{"formula": "Pu1 Si3", "sg": "Pm-3m, cubic", "xc": "DFT (PBEsol)", "remark": "not the ground state", "volume [Å³/atom]": 15.8}
{"formula": "As1 At3", "sg": "R-3, rhombohedral", "xc": "DFT-LDA", "remark": "doubtful", "average electron effective mass [m_0]": 0.26}
{"formula": "corundum-type Ti2O3", "case": "+3% [1-100] uniaxial strain", "xc": "DFT (r2SCAN)", "theoretical band gap [eV]": 0.00, "experimental value": "unstrained Ti2O3 (corundum, R-3c): band gap 0.1 eV (approximate, low-temperature insulating phase)"}
{"formula": "Al1 H1 S1", "sg": "P1, triclinic", "xc": "rev-vdW-DF2", "theoretical density [g cm⁻³]": 1.738, "average nearest-neighbor distance [Å]": 1.797, "lattice constant a [Å]": 3.564, "b lattice parameter [Å]": 3.564, "average Al-site bond length (4 nearest neighbors) [Å]": 2.387}
{"formula": "Cd5 O1 Te4", "sg": "I-4m2, tetragonal", "xc": "DFT (PBEsol)", "directional harmonic mean hole mass ⟨1/m_h*⟩⁻¹ [m_0]": 0.740}
{"formula": "Co2 Cu6 Ni3 Pt5", "sg": "P1, triclinic", "case": "P1 ordering, 47% unlike pairs", "xc": "EAM (force field)", "volume [Å³/atom]": 12.3}
{"formula": "B2 FeCo", "xc": "WC", "volume [Å³/atom]": 11.2, "experimental value": "volume 11.66 Å³/atom (diffraction)"}
{"formula": "Al8 Fe4 Hf1", "sg": "I4/mmm, tetragonal", "case": "at 7.5 gigapascals", "xc": "DFT (PBEsol)", "ΔV/V [%]": -4.541}
{"formula": "B2 O6 Sn1 Ti1", "sg": "R-3, rhombohedral", "xc": "r²SCAN0", "theoretical min. direct gap [eV]": 4.178}
{"formula": "FePt6Ni", "sg": "P4/mmm", "case": "+2% biaxial strain in the (001) plane, other dimensions held", "xc": "PBEsol+SOC", "net spin moment [Bohr magnetons per atom]": 0.60}
{"formula": "Cl1 Sc1 Se1", "sg": "Pmmn, orthorhombic", "xc": "rev-vdW-DF2", "remark": "doubtful", "average electron effective mass [m_0]": 1.68}
{"formula": "RuCo5Al4", "sg": "P4/mmm", "case": "at 5 GPa", "xc": "MACE-MPA-0 (machine-learned potential)", "volume [Å³/atom]": 11.5}
{"formula": "C12H12CrO6", "sg": "R3, rhombohedral", "xc": "r²SCAN+rVV10", "theoretical band gap [eV]": 3.55}
{"formula": "Ga2 Mn2 Si1", "sg": "P-3m1, trigonal", "case": "(0001)-plane biaxial strain: -3%", "xc": "PBEsol+DMFT", "max. long-lived d moment (PM state) [μB]": 1.227, "largest instantaneous d-electron local moment [μB]": 2.221, "m*/m_band": 2.636}
{"formula": "Cl1 F6 K1", "sg": "R-3m, rhombohedral", "xc": "DFT (r2SCAN)", "volume [Å³/atom]": 14.8}
{"formula": "Mo1 O8 V2", "sg": "Cmm2, orthorhombic", "case": "-0.75% [100] uniaxial strain", "xc": "GW (G0W0@r²SCAN)", "theoretical min. direct gap [eV]": 2.541}
{"formula": "Co1 P1 S1", "sg": "Pca21, orthorhombic", "xc": "mBEEF", "remark": "doubtful: it includes the strain energy of another functional's geometry", "formation energy from the elements [eV per atom]": -0.60}
{"formula": "ordered AgSn0.5Si0.5Te2", "sg": "P1, triclinic", "xc": "DFT (PBEsol)", "remark": "doubtful: the gap is so narrow that the bands may be crossed or inverted", "theoretical band gap [eV]": 0.05}
{"formula": "Cl1 O4 Sb2 Y1", "sg": "P4/mmm, tetragonal", "xc": "MACE-MPA-0 (machine-learned potential)", "formation energy from the elements [eV per atom]": -2.17}
{"formula": "HfS2", "sg": "Pca21", "xc": "DFT (r2SCAN)", "Debye characteristic temperature from elastic data [K]": 336.8}
{"formula": "Mg1 Mn2 O6 Si1", "sg": "R3, rhombohedral", "xc": "MACE-MPA-0 (machine-learned potential)", "remark": "not the ground state", "Voigt–Reuss–Hill shear modulus [GPa]": 75.24, "isotropic Young's modulus in the Voigt–Reuss–Hill (VRH) scheme [GPa]": 195.3, "c11 [GPa]": 297.8, "c12 [GPa]": 126.3, "c13 [GPa]": 87.85, "c33 [GPa]": 258.8}
{"formula": "Fe2In3", "sg": "P-3m1", "case": "+2% biaxial strain in the (0001) plane, other dimensions held", "xc": "DFT (r2SCAN)", "net spin moment [Bohr magnetons per atom]": 1.00}
{"formula": "NbP2", "sg": "C2/m", "case": "-3% biaxial strain in the (010) plane", "xc": "PET-MAD-S 1.6 (machine-learned potential)", "strain-induced change in total energy [meV per atom]": 36.32, "average in-plane stress (tensile positive) [GPa]": -12.66}
{"formula": "ordered MnSe0.5Te0.5", "sg": "P3m1, trigonal", "xc": "DFT-LDA", "remark": "not the ground state", "formation energy from the elements [eV per atom]": 0.02}
{"formula": "Mg2Si", "sg": "Fm-3m", "xc": "DFT (r2SCAN)", "lattice constant a [Å]": 6.328, "theoretical density [g cm⁻³]": 2.010, "average nearest-neighbor distance [Å]": 2.740, "minimum first-shell distance around Si [Å]": 2.740, "longest Si bond length in the first coordination shell [Å]": 2.740, "experimental value": "a = 6.338 Å (300 K), density 1.95 g/cm³ (fluorite, calculated from lattice constant)"}
{"formula": "Nb5Pb", "sg": "Cmmm", "case": "-0.5% biaxial strain in the (010) plane", "xc": "MACE-MPA-0 (machine-learned potential)", "strain-induced change in total energy [meV per atom]": 0.752, "average in-plane stress (tensile positive) [GPa]": -1.270}
{"formula": "Sn5S2SeTe2", "sg": "I4mm", "xc": "DFT (r2SCAN)", "volume [Å³/atom]": 29.2}
{"formula": "Pt1 Sb1 Ta5 V1", "sg": "Pmm2, orthorhombic", "xc": "SevenNet-l3i5 (machine-learned potential)", "bulk modulus B_0 [GPa]": 194}
{"formula": "ordered Ga0.4Al0.3In0.3P0.4Sb0.6", "sg": "Cm, monoclinic", "case": "at 1.5 gigapascals", "xc": "DFT (r2SCAN)", "volume [Å³/atom]": 26.4}
{"formula": "Ba1 Ge5", "sg": "P6/mmm, hexagonal", "xc": "r²SCAN+rVV10", "remark": "doubtful", "D(E) averaged from about 0.2 eV below to about 0.2 eV above E_F [states/eV per atom]": 0.296}
{"formula": "B1 O2 Se1 Y1", "sg": "Cmc21, orthorhombic", "xc": "MACE-MPA-0+D3(BJ) (machine-learned potential)", "volume [Å³/atom]": 19.0}
{"formula": "Al2 B2 Fe2 Pd1", "sg": "Cmmm, orthorhombic", "case": "(001)-plane biaxial strain: -1.6%", "xc": "hybrid DFT (HSE06)", "theoretical band gap [eV]": 0.00}